Simulation summary

AlGaMo4W2 [P-1, triclinic], P-1 order by r2SCAN+SOC (remark: doubtful: it includes the strain energy of another functional's geometry) => formation energy per atom -0.1 eV per atom
Se8VW3 [Pmm2, orthorhombic] by DFT (LDA) => calculated band-gap energy 0.0 eV
BiCaPd6 [Cmmm, orthorhombic], P4/mmm order by DFT-HSE06 => electronic DOS in a window of about ±0.4 eV centered on the Fermi energy 0.295 states/eV per atom
double perovskite BiCl6Cs2Cu [Fm-3m, cubic] by DFT-PBEsol (remark: doubtful) => average volume per atom 28 Å³ per atom
Pb2CaB6O12 [R-3] by r2SCAN+rVV10 => cell parameter a 7.055 Å, c 16.98 Å, volumetric mass density 4.842 g/cm^3, average distance from each atom to its closest neighbor 1.511 Å, minimum first-shell coordination distance d_min of B 1.331 Å, largest B–ligand distance in the first coordination shell 1.400 Å
C3NSi2Ti8 [Cm, monoclinic], +1.5% shear strain between [001] and [010] by DFT-PBEsol => electronic DOS in a window of about ±0.4 eV centered on the Fermi energy 0.467 states/eV per atom, E_strained − E_unstrained 1.304 meV per atom, shear stress 2.279 GPa
Al2GaSb3 [P3m1, trigonal], P3m1 order with 17% unlike pairs by PET-OMat-S (machine-learned potential) => formation energy per atom -0.1 eV per atom
FePtNi3 [Cmcm] by DFT-PBEsol => net magnetization 1.0 Bohr magnetons per atom
HfTi4N [C2/c] by PET-MAD-S 1.6 (machine-learned potential) => formation energy per atom -0.7 eV per atom
CaCdOS [P63mc, hexagonal], +0.5% uniaxial strain along [0001] by SCAN => CBM effective mass 0.28 m_0
Cr3MnSe8 [R-3m] by DFT-HSE06 => maximum site-projected spin moment 3.621 Bohr magnetons
Ga4MgSr [P-6m2, hexagonal] by PET-OMat-S (machine-learned potential) => G_VRH 12.77 GPa, E_VRH 34.07 GPa, elastic tensor component C11 75.24 GPa, elastic tensor component C12 31.90 GPa, elastic tensor component C13 36.86 GPa, elastic tensor component C33 29.80 GPa
BaIrO6Si [P312, trigonal], +6.75% shear strain between [0001] and [11-20] by rev-vdW-DF2 => net magnetization 0.2 Bohr magnetons per atom
Cr2Ge2Y [I4/mmm, tetragonal] by DFT-r2SCAN => net magnetization 0.0 Bohr magnetons per atom
alpha-NiS [P63/mmc], -2.25% biaxial strain in the (0001) plane by DFT (LDA) => calculated band-gap energy 0.0 eV; vs observed: unstrained NiS (hexagonal NiAs-type, low-temperature phase, P63/mmc): band gap = 0.15 eV (single crystal, optical reflectivity)
Pd2CoNiSb8 [P-1], -0.75% biaxial strain in the (001) plane by DFT-HSE06 => calculated band-gap energy 0.0 eV
Be4CdS2Se3 [Imm2, orthorhombic] by r2SCAN0 => average volume per atom 18 Å³ per atom
KNaPH [P3m1], +3% uniaxial strain along [11-20] by DFT-PBEsol => calculated band-gap energy 1.1 eV
PdAu2Fe4 [Cmmm] by PBEsol+DMFT => largest long-lived d-shell local moment in the paramagnetic state 2.364 Bohr magnetons, maximum equal-time d-shell moment 2.654 Bohr magnetons
FeInRuTa [F-43m, cubic] by HSE12s => Hill-averaged Poisson ratio 0.246, longitudinal sound velocity v_l (polycrystalline) 5.721 km s⁻¹, shear sound speed (polycrystalline) 3.321 km s⁻¹, elastic-constant Debye temperature T_D 444.9 K
NbU2 [P6/mmm, hexagonal] by DFT-r2SCAN => calculated band-gap energy 0.0 eV
Ga6MgSc [P4/mmm, tetragonal] by PET-OMat-S (machine-learned potential) => average volume per atom 18 Å³ per atom
HgIn2O4 [Fd-3m, cubic] by DFT-HSE06 => formation energy per atom -1.3 eV per atom
BiScSe3 [P21/m, monoclinic] by DFT-PBEsol => average volume per atom 27 Å³ per atom